compound  symmetry  system  functional  atomic volume [Å³/atom]  measured
monoclinic Co3Ni4Pd  C2/m  -  PBEsol  11  -
rhombohedral Ag2I6Ir  R-3  -  optB86b-vdW  32  -
BaIrPb  P4/nmm  at 2 GPa  r2SCAN  28  -
orthorhombic silver aluminum sulfide  Pna2_1  under uniaxial strain of +3% in the [001] direction  HSE12s  22  unstrained AgAlS2 (P3m1): volume 18.14 Å³/atom (diffraction)
monoclinic CrLiS2  C2/m  pressurized to 3 GPa  PBEsol  14  CrLiS2 (P-3m1) at ambient pressure: volume 15.57 Å³/atom (diffraction)
KLiCdO2  C2/m  -  SevenNet-0 (machine-learned potential)  16  -
trigonal Al3As3B5Sb5  P3m1  -  PET-OMAD-S (machine-learned potential)  20  -
trigonal BaO8SnV2  P-3m1  -  WC  16  -
CsCl-type zinc oxide  -  -  SCAN+rVV10  9  ZnO (P63mc): volume 11.90 Å³/atom (298 K, diffraction)
tetragonal CoNi9Pt2  P4/mmm  under uniaxial strain of +1.6% in the [100] direction  PBEsol  11  -
tetragonal GaIn4Zn3Zr8  I4/mmm  -  r2SCAN  20  -
Zr2TiCo3Cu6  Fmmm  -1.6% biaxial strain in the (001) plane  r2SCAN  13  -
monoclinic IrRh8RuV2  C2/m  -  PBEsol  13  -
rhombohedral S3Se3Sn2Zr  R3  -  rev-vdW-DF2  25  -
orthorhombic C4Ti3V  Cmmm  -  PBEsol  10  -
tetragonal Sr3Zn  P4/mmm  +3% biaxial strain parallel to (001)  vdW-DF2  44  -